Crystal & Space group & Case & measured & Functional & Remark & top zone-centre optical mode [cm⁻¹] \\
\hline
Al$_5$As$_5$PSb & Cm & - & - & GFN1-xTB (tight binding) & without LO-TO splitting & 454 \\
zirconium orthogermanate & I$\bar{4}$m2 & - & ZrGeO4 (I41/a): highest zone-centre phonon = 802 cm⁻¹ (powder, Raman spectroscopy) & MACE-MPA-0 (machine-learned potential) & without LO-TO splitting & 678 \\
BaAu5 & P6/mmm & - & - & DFT-LDA & without LO-TO splitting & 177 \\
ordered CdSe$_{0.5}$Te$_{0.5}$ & P3m1 & -1.5% biaxial strain in the (0001) plane & - & DFT (PBE) & without LO-TO splitting & 167 \\
Ba$_2$O$_6$SnTi & P4/mmm & - & - & DFT (PBEsol) & without LO-TO splitting & 674 \\
AlAsIn$_2$N$_2$ & Imm2 & - & - & DFT-LDA & without LO-TO splitting & 669 \\
AlAs$_2$In$_2$Sb & P3m1 & - & - & PET-OMAD-S (machine-learned potential) & without LO-TO splitting & 340 \\
CdS$_2$Sn & P4/mmm & - & - & DFT (PBEsol) & without LO-TO splitting & 198 \\
TiZr2MoB8 & Pmmm & - & - & PET-OMat-S (machine-learned potential) & without LO-TO splitting & 790 \\
CdZn4S5 & I-4m2 & - & - & MACE-MPA-0 (machine-learned potential) & without LO-TO splitting & 308 \\
rutile titanium(IV) oxide & - & +1% uniaxial strain along [001] & unstrained TiO2 (rutile, P42/mnm): highest zone-centre phonon = 826 cm⁻¹ (Raman) & MACE-MPA-0 (machine-learned potential) & without LO-TO splitting & 761 \\
titanium disulphide & P$\bar{3}$m1 & -1.2% biaxial strain in the (0001) plane & - & PBE+D3(BJ) & without LO-TO splitting & 394 \\
ordered Sn$_{0.125}$Ge$_{0.125}$Si$_{0.75}$ & R3m & at 2 GPa & - & DFT (PBE) & without LO-TO splitting & 477 \\
gallium mononitride & - & +1% uniaxial strain along [11-20] & unstrained GaN (P63mc): highest zone-centre phonon = 692 cm⁻¹ (300 K, inelastic x-ray scattering) & GFN1-xTB (tight binding) & without LO-TO splitting & 460 \\
ordered HgS$_{0.5}$Se$_{0.5}$ & P3m1 & - & - & PET-MAD-S 1.6 (machine-learned potential) & without LO-TO splitting & 238 \\
h-scandium(III) nitride & P6$_3$/mmc & - & ScN (Fm-3m): highest zone-centre phonon = 340.7 cm⁻¹ (film, spectroscopic ellipsometry) & PET-OMAD-S+D3(BJ) (machine-learned potential) & without LO-TO splitting & 527 \\
rock-salt strontium monoxide & - & +1% uniaxial strain along [001] & unstrained SrO (Fm-3m): highest zone-centre phonon = 224 cm⁻¹ & DFT (PBEsol) & without LO-TO splitting & 212 \\
Mo$_2$Nb & Fmmm & - & - & DFT (PBE) & without LO-TO splitting & 231 \\
wurtzite cadmium(II) telluride & - & - & CdTe (F-43m): highest zone-centre phonon = 141 cm⁻¹ (Raman scattering) & DFT (PBEsol) & without LO-TO splitting & 145 \\
FeCoPdAu & Pmmm & - & - & SevenNet-0 (machine-learned potential) & without LO-TO splitting & 168 \\
BeCd$_2$SSe$_2$ & I$\bar{4}$m2 & - & - & r2SCAN meta-GGA & without LO-TO splitting & 486 \\
NbSe$_2$Te$_2$Zr & P2/m & - & - & SevenNet-l3i5 (machine-learned potential) & without LO-TO splitting & 227 \\
3C-carborundum & F$\bar{4}$3m & -2% biaxial strain in the (001) plane & unstrained SiC (3C (zinc blende), F-43m): highest zone-centre phonon = 797.5 cm⁻¹ (292 K, FTIR reflectance) & PBE+D3 & without LO-TO splitting & 813 \\
YGaAl2N4 & P-42m & on the lattice of ScGaAl2N4 & - & PET-OMAD-S+D3(BJ) (machine-learned potential) & without LO-TO splitting & 743 \\
cubic KSF & - & +2% biaxial strain in the (001) plane & unstrained K2SiF6 (cubic, Fm-3m): highest zone-centre phonon = 722 cm⁻¹ (powder, infrared and INS) & DFT (PBE) & without LO-TO splitting & 702 \\
ordered K$_2$Zn$_{0.5}$Hg$_{0.5}$Cl$_4$ & Pm & - & - & SevenNet-l3i5 (machine-learned potential) & without LO-TO splitting & 271 \\
rock-salt yttrium(III) phosphide & - & - & - & DFT (PBE) & without LO-TO splitting & 239 \\
BiCa$_2$NbO$_6$ & Pmm2 & - & - & rVV10 & without LO-TO splitting & 756 \\
Sr2MgBiO6 & Fm-3m & - & - & MACE-MPA-0 (machine-learned potential) & without LO-TO splitting & 667 \\
GeN$_2$Zr & P$\bar{6}$m2 & - & - & PET-OMat-S (machine-learned potential) & without LO-TO splitting & 519 \\
Ni$_2$PdPt & Pmmm & - & - & EAM (force field) & without LO-TO splitting & 255 \\
ordered CdS$_{0.5}$Se$_{0.5}$ & P4/mmm & -1.6% uniaxial strain along [001] & - & PBEsol+SOC & without LO-TO splitting & 219 \\